How well do first-principles methods describe double perovskite Sr2FeMoO6 (I4/mmm)?

Volume: experiment: 12.28 Å³/atom (diffraction) | calculated: r²SCAN 12.33 Å³/atom; MACE-MPA-0 (machine-learned potential) 12.95 Å³/atom; r2SCAN+U 12.35 Å³/atom; GGA-PBEsol 12.19 Å³/atom
Net moment: experiment: 0.3 μB (saturation moment per atom, double perovskite, polycrystal, reduced by Fe/Mo antisite disorder); 0.38 μB/atom (give or take 0.1, with Fe on 4.7% of the Mo sites, at 5 K, by SQUID magnetometry, on a polycrystal) | calculated: GGA-PBEsol 0.4 μB/atom; r²SCAN 0.4 μB/atom; BEEF-vdW 0.4 μB/atom